Calculated properties

According to r²SCAN, Ba2ZnGe2OS6 (P-421m) has a modulus of elasticity in shear of 21 GPa and a Young modulus of 56 GPa.
At the r²SCAN level, Rh2TiIn (C2/m) shows a magnetic moment of 0.00 μB/atom.
According to r2SCAN+rVV10, zinc hydroxide fluoride (Pnma) has a cell volume per atom of 9.2 A^3/atom. When Zn(OH)F (Pnma) is measured, the volume is 9.38 Å³/atom (diffraction).
At the HSE06 level, MgSiSb2 (I-42d) shows a calculated E_g of 1.45 eV.
At the r2SCAN+rVV10 level, Mg2Be6Te3Se5 (P1) shows a modulus of elasticity in shear of 36 GPa and a Young modulus of 90 GPa.
According to r2SCAN+U, PbCuO2 (Imma) has a modulus of elasticity in shear of 31 GPa and a Young modulus of 85 GPa.
According to RPBE, the Sr4Ru7P8 (001) surface (P42/mmc) (slab: large) has a RPBE-calculated hydrogen adsorption energy ΔE_H* of 0.23 eV, an adsorption energy of CH3 calculated with the RPBE functional of 0.94 eV and a RPBE-calculated ΔE_ads(H) − ΔE_ads(CH3) of -0.70 eV.
According to r²SCAN, platinum digermanide (Fm-3m) has a compression modulus of 130 GPa.
At the r²SCAN level, Sc6N (P-31m) shows a calculated E_g of 0.00 eV.
At the r²SCAN level, SmPd2Al3 (P6/mmm) shows a compression modulus of 121 GPa.
According to HSEsol, Mg14Cd6Zn14SnSe35 (Cm) has a magnetic moment of 0.00 μB/atom.
According to r²SCAN, La3Mg3Ru2 (C2/m) has a calculated density of 5.57 g/cc, a ΔE vs. competing phases of 45 meV atom⁻¹, a cohesive energy of the solid of 3.89 eV atom⁻¹ and a total density of states (TDOS) at E_F of 0.80 per eV per atom.
According to r²SCAN, alpha-tellurium(IV) oxide has a cell volume per atom of 15.1 A^3/atom. In the lab, TeO2 (P41212) shows a volume of 14.70 Å³/atom (diffraction).
At the HSE06 level, Na18AuV5Cl36 (P2/m) shows a calculated density of 2.08 g/cc and a ΔE vs. competing phases of 8 meV atom⁻¹.
According to r2SCAN+D3, Ti5SbSe3 (Cm) has a modulus of elasticity in shear of 43 GPa and a Young modulus of 107 GPa.
According to r²SCAN, ThAl4 (P6/mmm) has a magnetic moment of 0.00 μB/atom.
At the HSE06 level, Ba4TcO6 (R-3c) shows a calculated smallest direct gap of 3.12 eV and a calculated SOC-corrected band gap of 3.05 eV.
According to r²SCAN, LiYMg6 (P-43m) has an E_form of 0.00 eV atom⁻¹.
At the r²SCAN level, Sc2TaSn2N2 (P-6m2) shows a modulus of elasticity in shear of 89 GPa and a Young modulus of 220 GPa.
According to HSE06, Tl4MnRu3O14 (R-3m) has a calculated E_g of 0.78 eV.
According to r²SCAN, Ni4GeSi (Pnma) has a modulus of elasticity in shear of 48 GPa and a Young modulus of 132 GPa.
At the HSE06 level, K2SbOF5 (Cm) shows a calculated smallest direct gap of 5.07 eV and a calculated SOC-corrected band gap of 5.03 eV.
According to HSE06, silicon(IV) sulfide (I41/acd) has a calculated E_g of 3.64 eV.
According to r²SCAN, the NiV11O18 (101) surface (P1) has a surface energy of 1.37 J m⁻².